DFT-PBE predicts that ordered ZnSn0.25Ge0.25Si0.5N2 [P1, triclinic] (-2% uniaxial strain parallel to [100]) has an a-axis length of 5.127 angstrom, a unit-cell parameter b of 5.502 angstrom, a cell length c of 6.534 angstrom, a mass density of 5.596 g/cm^3, a ⟨dNN⟩ of 1.862 angstrom and a shortest Sn–neighbor distance in the first coordination shell of 2.028 angstrom.
DFT-PBEsol gives AlBP2 [P3m1] a mass density of 2.626 g/cm^3, a ⟨dNN⟩ of 2.080 angstrom, an a-axis length of 3.487 angstrom, a cell length c of 5.989 angstrom and an average nearest-neighbor distance at the 4-coordinate Al site of 2.289 angstrom.
vdW-DF2 predicts that ordered LiCd0.5Zn0.5F3 [R3, rhombohedral] has an electron effective mass of 0.53 m_e.
WC gives NbWV2O8 [Cmm2, orthorhombic] a near-Fermi-level density of states (DOS, window half-width ≈ 0.4 eV) of 0.431 states/eV per atom, a spin polarisation of the electronic states near the Fermi level of 10.74 % and a largest single-site spin moment (m_max) of 1.391 μB.
DFT-PBEsol predicts that Sr2ScTaO6 [Pmm2, orthorhombic] has an E_f of -3.24 eV per atom.
revPBE gives Al2Cu [P-3m1, trigonal] (+1.5% uniaxial strain parallel to [1-100]) an average volume per atom of 15.0 Å^3/atom. In experiments on unstrained Al2Cu (I4/mcm), the volume is 14.96 Å³/atom (diffraction).
PET-OMAD-S (machine-learned potential) gives A15 trivanadium silicide [Pm-3n, cubic] (at the lattice parameters of V3Ge) (remark: without LO-TO splitting) a highest phonon wavenumber at q = 0 (without LO–TO splitting) of 329 cm-1.
DFT-PBEsol predicts that InGa2AlP4 [P-4m2] (+1.5% uniaxial strain along [001]) has a static dielectric constant κ of 12.7.
mBJ gives ordered PbGe0.5Si0.5O4 [Cmm2, orthorhombic] an electron effective mass of 0.19 m_e.
PET-OMat-S (machine-learned potential) gives ordered Mg0.5Cd0.5Te0.25Se0.75 [R3m, rhombohedral] (at the lattice parameters of Mg2Zn2TeSe3) (remark: without LO-TO splitting) a highest phonon wavenumber at q = 0 (without LO–TO splitting) of 351 cm-1.
HSE06@PBE predicts that Ga3PAs2 [P63mc, hexagonal] has a theoretical min. direct gap of 1.527 eV.
MACE-MPA-0+D3(BJ) (machine-learned potential) predicts that ordered MoS1.75Se0.25 [P3m1, trigonal] has a Hill-averaged shear modulus GH of 42.11 GPa, a VRH-averaged elastic modulus E of 107.4 GPa, an elastic stiffness c11 of 288.3 GPa, an elastic stiffness c12 of 69.59 GPa, an elastic stiffness c13 of 18.98 GPa and an elastic stiffness c33 of 79.11 GPa.